Simulation summary

MgSiO3 in C2/m
functional: MACE-MPA-0 (machine-learned potential)
remark: without LO-TO splitting
highest zone-center phonon frequency: 951 cm⁻¹
measured: MgSiO3 (R-3): highest zone-centre phonon 802 cm⁻¹ (powder, 293 K, Raman spectroscopy)

cesium rubidium magnesium iodide CsRbMg2I6 in P-6m2
functional: HSE06@PBE
theoretical smallest direct gap: 4.120 eV

cubic stannous telluride, -2% equibiaxial strain in (110)
functional: PBE+SOC
energy relative to the unstrained cell: 7.227 meV/atom
mean in-plane stress, positive in tension: -1.791 GPa

tetragonal perovskite lead(II) titanate, [100] axis strained uniaxially by +1.2%
functional: DFT (PBE)
lattice constant c: 4.716 Å
density: 7.165 g/cm³
mean distance to the nearest neighbour: 1.994 Å
shortest distance from O to its first shell of neighbours: 1.746 Å
longest distance from O to its first shell of neighbours: 2.007 Å
mean transverse strain: -0.619 %
measured: unstrained PbTiO3 (tetragonal perovskite, P4mm): a = 3.903, c = 4.154 Å (293 K); unstrained PbTiO3 (tetragonal, P4mm): density 7.94 g/cm³ (calculated from crystal structure)

Ag1 As1 Bi1 I1 in Pmc2_1
functional: DFT (PBEsol)
density of states within about 0.4 eV of the Fermi level: 0.345 states/eV per atom

TiWAl2 in Pmmm
functional: DFT (PBEsol)
density of states within about 0.2 eV of the Fermi level: 0.520 states/eV per atom
mean Fermi velocity: 4.189 10⁵ m/s

hexagonal close-packed titanium, (0001) plane strained biaxially by +1%, remaining dimensions unchanged
functional: GFN1-xTB (tight binding)
lowest optical phonon at the zone centre (negative if imaginary): 151.6 cm⁻¹

molybdenum rhenium sulfide Mo3ReS8 in Imm2
functional: DFT-LDA
remark: doubtful: it includes the strain energy of another functional's geometry
formation energy: -0.94 eV per atom

tungsten molybdenum nitride WMoN2 in P3m1, -2% equibiaxial strain in (0001)
functional: DFT (PBE)
lattice constant a: 2.804 Å
lattice constant c: 11.65 Å
density: 12.89 g/cm³
mean distance to the nearest neighbour: 2.151 Å
shortest distance from N to its first shell of neighbours: 2.125 Å
longest distance from N to its first shell of neighbours: 2.243 Å

WS2 (tungsten(IV) sulfide), nanosheet, ε = +4.5% along the shortest lattice translation, zero transverse strain
functional: Stillinger-Weber (force field)
remark: without LO-TO splitting
highest zone-center phonon frequency: 486 cm⁻¹

titanium platinum nickel silicide Ti2PtNiSi4 in Pm, +0.8% equibiaxial strain in (001)
functional: MACE-MPA-0 (machine-learned potential)
volume: 14.8 Å³ per atom

Fe-Co-Pt-Ni compound Fe2CoPt3Ni2 in Pmm2
functional: DFT (PBE)
longest distance from Fe to its first shell of neighbours: 2.727 Å

scandium gallium carbide ScGa3C in Pm-3m
functional: PET-OMat-S (machine-learned potential)
formation energy: 0.50 eV per atom

Tl5Te3 in I4/mcm, +2% biaxial strain in the (100) plane, other dimensions held
functional: DFT (PBEsol)
density of states within about 0.4 eV of the Fermi level: 0.350 states/eV per atom
mean in-plane stress, positive in tension: 1.324 GPa

tantalum niobium vanadium nitride TaNbVN3 in P-6, -4.5% equibiaxial strain in (0001)
functional: DFT (PBE)
remark: doubtful: the k-mesh, or the interpolation on it, may be too coarse
density of states within about 0.2 eV of the Fermi level: 0.196 states/eV per atom

Y-Co-In compound Y12Co6In in Im-3
functional: DFT (PBE)
lattice constant a: 9.688 Å

Al1 As2 Ga2 P1 in Cm, -1% equibiaxial strain in (001)
functional: DFT (PBEsol)
longest distance from Ga to its first shell of neighbours: 2.445 Å
strain normal to the (001) plane: 0.770 %

Ni-Cu-Al compound Ni6CuAl in P4/mmm
functional: EAM (force field)
volume: 11.5 Å³ per atom

Mn3GaN (manganese gallium nitride) in Pm-3m
functional: DFT (PBEsol)
density of states within about 0.2 eV of the Fermi level: 0.668 states/eV per atom
spin polarisation near the Fermi level: -28.30 %
largest spin moment on one atom: 0.986 μB
Drude plasma energy (mean over directions): 3.585 eV
resistivity times mean free path, ρλ (mean over directions): 10.96 10⁻¹⁶ Ω m²
measured: ordered moment 2.34 μB (cubic, for Mn, 4.2 K)

NbSiC2 in R3m
functional: DFT (PBEsol)
density of states within about 0.2 eV of the Fermi level: 0.455 states/eV per atom
mean Fermi velocity: 3.434 10⁵ m/s

titanium bismuth ruthenium oxide TiBiRu2O6 in R3
functional: MACE-MPA-0 (machine-learned potential)
lowest optical phonon at the zone centre (negative if imaginary): 88.63 cm⁻¹

gallium aluminum nitride GaAlN2 in P3m1, under an applied pressure of 0.5 GPa
functional: HSE06@PBE
theoretical smallest direct gap: 3.993 eV

WMoSb2Cl2 in P-6m2
functional: rev-vdW-DF2
formation energy: 0.00 eV per atom

Mo1 Se1 Te1 in R3m
functional: WC
hole mass (harmonic mean over directions): 1.051 m_e